Simulation summary

Pt₃CuO₄ (space group Pmmm) by r2SCAN -> modulus of rigidity (G) 37 GPa, Young's modulus E 104 GPa
SnCuNaTeSe (space group Pnma), (101) slab by r2SCAN -> γ_surf 0.2 J/m²
OsRu₂Zr₃B₃ (space group Amm2) by r2SCAN -> formation energy -0.7 eV/atom
TaAl₆CuBa₁₆Sb₈S₄₀ (space group P1) by HSEsol -> magnetic moment per atom 0.0 μ_B/atom
InYN₂ (space group P3m1) by r2SCAN -> V/N 15 Å3/atom
Na₂NH₅ (space group Cm) by r2SCAN+rVV10 -> formation energy -0.3 eV/atom
HfGe (space group Pnma), (210) slab, slab: large by BEEF-vdW, on RPBE's structures -> O adsorption energy (BEEF-vdW) -1.18 eV
HgAg₂GeSe₂S₂ (space group Pc) by r2SCAN -> theoretical density 5.94 g/cc, energy above the convex hull of competing phases -3 meV per atom, cohesive energy of the solid 2.90 eV/atom
AlZn₂Cu₃Pt₈Ni₂ (space group P4/mmm), (101) slab by r2SCAN (remark: on the NiPt4CuZnAl side of (101), O next to Al, H to Pt) -> r2SCAN E_act for H₂O_ads dissociation 0.51 eV, E_TS(H₂O dissociation, r²SCAN) -0.12 eV
TiAs (space group Fm3̄m) by r2SCAN -> magnetic moment per atom 0.0 μ_B/atom
FeGa (space group P6/mmm) by r2SCAN -> V/N 15 Å3/atom; vs experimental value: FeGa (R-3m): volume = 13.33 Å³/atom (diffraction)
Ti₃Sc₂CN₄ (space group I4/mmm) by r2SCAN -> formation energy -1.9 eV/atom
CaC₂ (space group P6₃/mmc) by HSE06+D3 -> theoretical E_g^dir 3.70 eV, theoretical density 1.89 g/cc, energy above the convex hull of competing phases 256 meV per atom; vs experimental value: CaC2 (tetragonal, I4/mmm): density = 2.22 g/cm³ (298 K)
RbPb₄As₃O₁₂ (space group P6₃), substitutional F on the O site (FO) by the study of a defect in HSE06 (on r2SCAN+rVV10's structures) -> dopant donor level below the CBM (HSE06) 2.08 eV, HSE06 acceptor ionisation energy of the defect, measured from the top of the valence band 2.57 eV, deepest defect level from the nearest band edge (HSE06) 2.08 eV
Ru₂SrO₆ (space group P3̄1m) by HSE06 -> theoretical E_g^dir 2.48 eV; vs experimental value: band gap = 0.4 eV (single crystal, 10 K, Ru L3 RIXS)
SrSO₄ (space group P2₁/c) by r2SCAN -> modulus of rigidity (G) 33 GPa, Young's modulus E 86 GPa; vs experimental value: SrSO4 (celestite, Pnma): shear modulus = 21.4 GPa (isotropic polycrystalline average)
ReTa₇La₄Rb₄O₂₈ (space group Cm), (111̄) slab by r2SCAN -> γ_surf 0.8 J/m²
HgPdMn (space group P2₁/m) by r2SCAN -> theoretical density 11.21 g/cc, cohesive energy of the solid 2.81 eV/atom, DOS at the Fermi level 0.335 per eV per atom
ordered Sc₀.₂Ga₀.₈N (space group Cmc2₁) by HSE06 -> theoretical E_g^dir 3.69 eV, theoretical E_gap with SO coupling 3.67 eV
Co₁₆MoNb₁₅Ge₁₂Si₄ (space group I4̄3m) by r2SCAN -> bulk modulus B 199 GPa
Zn2Sn3Ta2O13 (space group P21/c) by r2SCAN -> V/N 12 Å3/atom
BiK₃S₃ (space group P2₁3) by r2SCAN -> V/N 30 Å3/atom; vs experimental value: volume = 30.13 Å³/atom (298 K, diffraction)
Pb6S5 (space group C2/m) by r2SCAN+rVV10 -> modulus of rigidity (G) 19 GPa, Young's modulus E 51 GPa
TcCuO₄ (space group P6₃mc) by r2SCAN+U+rVV10 -> formation energy -1.3 eV/atom